Simulation summary

Cr3AlN (#221) | LDA | VRH Poisson's ratio: 0.304 | aggregate compressional wave velocity VP: 8.484 km s⁻¹ | polycrystalline transverse sound velocity: 4.501 km s⁻¹ | Debye temperature derived from elastic moduli: 683.1 K
C (Fd-3m) | PBE | VRH Poisson's ratio: 0.073 | estimated Vickers hardness (empirical correlation): 78.27 GPa | aggregate compressional wave velocity VP: 17.93 km s⁻¹ | polycrystalline transverse sound velocity: 12.17 km s⁻¹ | Debye temperature derived from elastic moduli: 2212 K [experimental value: Poisson's ratio 0.07 (diamond, indenter), Vickers hardness 10000 kgf/mm² (diamond, natural), longitudinal speed of sound 18 km/s (diamond, 293 K), transverse speed of sound 12.3 km/s (diamond, derived from measured elastic constants), Debye temperature 2200 K (diamond, approximate value)]
SrMgFeH6 (#216) | PBEsol | VRH Poisson's ratio: 0.342 | aggregate compressional wave velocity VP: 5.179 km s⁻¹ | polycrystalline transverse sound velocity: 2.536 km s⁻¹ | Debye temperature derived from elastic moduli: 405.8 K
Cu3Au-type Pt3Cd | r2SCAN | VRH Poisson's ratio: 0.374 | aggregate compressional wave velocity VP: 4.005 km s⁻¹ | polycrystalline transverse sound velocity: 1.794 km s⁻¹ | Debye temperature derived from elastic moduli: 238.4 K
cubic PbHfO3 (Pm-3m) | revTPSS | VRH Poisson's ratio: 0.280 | aggregate compressional wave velocity VP: 5.408 km s⁻¹ | polycrystalline transverse sound velocity: 2.990 km s⁻¹ | Debye temperature derived from elastic moduli: 411.9 K
L12 LaSn3 (#221) | PBEsol | VRH Poisson's ratio: 0.280 | aggregate compressional wave velocity VP: 3.733 km s⁻¹ | polycrystalline transverse sound velocity: 2.064 km s⁻¹ | Debye temperature derived from elastic moduli: 229.9 K [experimental value: Debye temperature 205 K (calorimetric, experimental value quoted from Bucher et al.)]
GeTiO3 (Pm-3m) | PBEsol | VRH Poisson's ratio: 0.304 | aggregate compressional wave velocity VP: 7.985 km s⁻¹ | polycrystalline transverse sound velocity: 4.237 km s⁻¹ | Debye temperature derived from elastic moduli: 627.8 K
cubic SnO2 (#205) | PBE | VRH Poisson's ratio: 0.279 | aggregate compressional wave velocity VP: 6.668 km s⁻¹ | polycrystalline transverse sound velocity: 3.693 km s⁻¹ | Debye temperature derived from elastic moduli: 541.9 K [experimental value: SnO2 (P42/mnm): Poisson's ratio 0.29 (298 K); SnO2 (rutile, P42/mnm): longitudinal speed of sound 7.14 km/s (polycrystal), transverse speed of sound 3.75 km/s (polycrystal), Debye temperature 563 K]
Mg4ZrSnO8 (#216) | PBEsol | VRH Poisson's ratio: 0.316 | aggregate compressional wave velocity VP: 7.211 km s⁻¹ | polycrystalline transverse sound velocity: 3.738 km s⁻¹ | Debye temperature derived from elastic moduli: 553.9 K
diamond-cubic Ge, under 1.5 GPa | r²SCAN+rVV10 | VRH Poisson's ratio: 0.222 | aggregate compressional wave velocity VP: 5.388 km s⁻¹ | polycrystalline transverse sound velocity: 3.222 km s⁻¹ | Debye temperature derived from elastic moduli: 376.9 K [experimental value: Ge (Fd-3m) at ambient pressure: Poisson's ratio 0.28, longitudinal speed of sound 5400 m/s, transverse speed of sound 3.1 km/s (293 K); Ge (diamond, Fd-3m) at ambient pressure: Debye temperature 374 K (300 K)]
Be5Au (#216) | PBE | VRH Poisson's ratio: 0.170 | aggregate compressional wave velocity VP: 6.537 km s⁻¹ | polycrystalline transverse sound velocity: 4.121 km s⁻¹ | Debye temperature derived from elastic moduli: 637.8 K
LaPbAlTiO6 (#216) | PBEsol | VRH Poisson's ratio: 0.264 | aggregate compressional wave velocity VP: 6.757 km s⁻¹ | polycrystalline transverse sound velocity: 3.828 km s⁻¹ | Debye temperature derived from elastic moduli: 563.5 K